* S in C2/c: HSE06+D3 volume 23.8 Å³ per atom [measured: S (Fddd): volume 26.15 Å³/atom (293 K, diffraction)]
* GeTe2 in P2_1/c, No. 14: r2SCAN+rVV10 formation energy -0.02 eV per atom